hexagonal YScB4 (space group P6/mmm); rev-vdW-DF2; DOS within ~0.4 eV of EF: 0.320 states/eV per atom
C15 TiCo2 (space group Fd-3m); r²SCAN-L; DOS within ~0.4 eV of EF: 1.383 states/eV per atom
C40 tantalum digermanide; mBEEF; DOS within ~0.4 eV of EF: 0.322 states/eV per atom
monoclinic Nb4Ru5Co (space group C2/m); HSE06; DOS within ~0.4 eV of EF: 0.338 states/eV per atom
TaNiCuZn (space group F-43m), Au substituting for Zn, 1 in 8; rev-vdW-DF2; DOS within ~0.4 eV of EF: 0.486 states/eV per atom
tetragonal W5GeSi9 (space group I4mm); r2SCAN; DOS within ~0.4 eV of EF: 0.110 states/eV per atom
TiMoReS6, neutral S vacancy (next to 2 Mo and 1 Ti) in a sheet, 27-atom supercell; TASK; DOS within ~0.4 eV of EF: 0.203 states/eV per atom
monoclinic Sr2PtI (space group P21/m), neutral Sr vacancy (7-fold site), 32-atom supercell; LDA; DOS within ~0.4 eV of EF: 0.341 states/eV per atom
hexagonal Ca5Ir3O12 (space group P-62m), Ga on the Ca site (6-fold site), sublattice concentration 1/10; HSE06; DOS within ~0.4 eV of EF: 0.275 states/eV per atom
hexagonal Mg3PtPd2Zn3 (space group P-62m), neutral Mg vacancy, 27-atom supercell; r2SCAN; DOS within ~0.4 eV of EF: 0.330 states/eV per atom
B1 uranium arsenide; r2SCAN; DOS within ~0.4 eV of EF: 1.279 states/eV per atom; spin polarization near the Fermi level: 78.16 %; largest local magnetic moment (spin contribution): 2.496 μB; vs measured: ordered moment = 2.2 μB (for U)
orthorhombic GaAlSb2 (space group C222), Si on the Sb site, sublattice concentration 1/16; LDA; DOS within ~0.4 eV of EF: 0.358 states/eV per atom
Pu4AsP3 (space group Pm-3m); PBEsol+SOC; DOS within ~0.4 eV of EF: 2.487 states/eV per atom; largest local magnetic moment (spin contribution): 4.392 μB; magnitude of the largest atomic orbital magnetic moment: 2.914 μB; energy of mixing ΔE_mix (reference states: PuAs and PuP, both in space group Fm-3m): 14.16 meV per atom
Pt2SeS2Te (space group P1); BEEF-vdW; DOS within ~0.4 eV of EF: 0.252 states/eV per atom
rhombohedral ScTi5Zn7 (space group R3m); PBEsol; DOS within ~0.4 eV of EF: 0.945 states/eV per atom; spin polarization near the Fermi level: -6.08 %; largest local magnetic moment (spin contribution): 1.069 μB; energy of mixing ΔE_mix (reference states: Sc6Zn7 and Ti6Zn7, both in space group R-3m): 19.39 meV per atom
monoclinic RhCu5 (space group Pm); WC; DOS within ~0.4 eV of EF: 0.576 states/eV per atom